First-principles data

r2SCAN meta-GGA run on α-Dy2S3 finished: shear modulus = 46 GPa, Young's modulus = 118 GPa
VASP (PBE) with the Peierls-Nabarro model run on W-6Os (ε_glide = −0.6%, ε_normal = +1%) finished: shear modulus = 160 GPa, tetragonal shear modulus C′ = 165 GPa, Peierls stress = 3.03 GPa
r2SCAN meta-GGA run on AlGa2Zr (space group I4/mmm, tetragonal) finished: shear modulus = 77 GPa, Young's modulus = 186 GPa
PBE in a virtual crystal run on W–4Re strained −1% glide, +1% normal finished: shear modulus = 158 GPa, tetragonal shear modulus C′ = 166 GPa, Peierls stress = 1.14 GPa
r2SCAN meta-GGA run on AuIO2Sr2 (space group R-3m, rhombohedral) finished: shear modulus = 18 GPa, Young's modulus = 49 GPa
r2SCAN meta-GGA run on Cu2SnO3 (space group C2/m) finished: shear modulus = 22 GPa, Young's modulus = 62 GPa
r2SCAN meta-GGA run on β-MnO2 (space group P42/mnm) finished: shear modulus = 118 GPa, Young's modulus = 308 GPa
r2SCAN meta-GGA run on hexagonal Y2O2S (space group P-3m1) finished: shear modulus = 70.6 GPa, Young's modulus = 179 GPa
r2SCAN meta-GGA run on AlO4Ta (space group I41md, tetragonal) finished: shear modulus = 129 GPa, Young's modulus = 328 GPa
PBE in a virtual crystal run on strained W (glide −1%, normal +1%) finished: shear modulus = 158 GPa, tetragonal shear modulus C′ = 166 GPa, Peierls stress = 1.34 GPa
r2SCAN meta-GGA run on SrPbO2F2 (space group P-4m2) finished: shear modulus = 40.8 GPa, Young's modulus = 106 GPa
r2SCAN+rVV10 run on half-Heusler YAuSn (space group F-43m) finished: shear modulus = 47.5 GPa, Young's modulus = 122 GPa
r2SCAN meta-GGA run on Al5SnZr2 (space group P4/mmm, tetragonal) finished: shear modulus = 86 GPa, Young's modulus = 204 GPa
r2SCAN meta-GGA run on BaO5PtSm2 (space group P4/mbm, tetragonal) finished: shear modulus = 62 GPa, Young's modulus = 163 GPa
r2SCAN meta-GGA run on N4NbSc2Zr (space group P4/mmm, tetragonal) finished: shear modulus = 176 GPa, Young's modulus = 430 GPa
r2SCAN meta-GGA run on AlOF (space group P21/c) finished: shear modulus = 51 GPa, Young's modulus = 134 GPa
r2SCAN meta-GGA run on chalcopyrite BCuS2 finished: shear modulus = 69 GPa, Young's modulus = 175 GPa
r2SCAN meta-GGA run on D022 Ga3Hf (space group I4/mmm, tetragonal) finished: shear modulus = 83 GPa, Young's modulus = 200 GPa
r2SCAN meta-GGA run on Os2TiSi (space group Fm-3m) finished: shear modulus = 157 GPa, Young's modulus = 400 GPa
r2SCAN+rVV10 run on B6P (space group R-3m, rhombohedral) finished: shear modulus = 203 GPa, Young's modulus = 460 GPa [measured: shear modulus 205 GPa (polycrystal, derived from nanoindentation modulus and X-ray bulk modulus), Young's modulus 454 GPa (polycrystal, nanoindentation)]
r2SCAN meta-GGA run on FOSc (space group Pca21, orthorhombic) finished: shear modulus = 64.5 GPa, Young's modulus = 169 GPa
r2SCAN+rVV10 run on HgO4U (space group Cmmm, orthorhombic) finished: shear modulus = 25 GPa, Young's modulus = 69 GPa
r2SCAN meta-GGA run on InI (space group Fm-3m) finished: shear modulus = 6 GPa, Young's modulus = 16 GPa
r2SCAN meta-GGA run on double perovskite Ba2NbO6Y finished: shear modulus = 85 GPa, Young's modulus = 214 GPa [measured: Young's modulus 217 GPa (nanoindentation)]
r2SCAN meta-GGA run on Ba2O6RhTa (space group Fm-3m, cubic) finished: shear modulus = 103 GPa, Young's modulus = 259 GPa
r2SCAN meta-GGA run on BaLa2PdO5 (space group P4/mbm) finished: shear modulus = 52 GPa, Young's modulus = 137 GPa
r2SCAN meta-GGA run on LaCuZnAs2 (space group P3m1) finished: shear modulus = 20.5 GPa, Young's modulus = 56.6 GPa
r2SCAN meta-GGA run on D023 Al3Zr (space group I4/mmm, tetragonal) finished: shear modulus = 91 GPa, Young's modulus = 214 GPa [measured: Young's modulus 196 GPa (tetragonal)]
r2SCAN meta-GGA run on FeRuSiTi (space group F-43m, cubic) finished: shear modulus = 148 GPa, Young's modulus = 373 GPa
r2SCAN meta-GGA run on Al2N3Sc (space group Cmc21, orthorhombic) finished: shear modulus = 88 GPa, Young's modulus = 227 GPa
r2SCAN meta-GGA run on B2MoP4 (space group R3m, rhombohedral) finished: shear modulus = 130 GPa, Young's modulus = 308 GPa
r2SCAN meta-GGA run on AlCo3O6 (space group R3, rhombohedral) finished: shear modulus = 165 GPa, Young's modulus = 412 GPa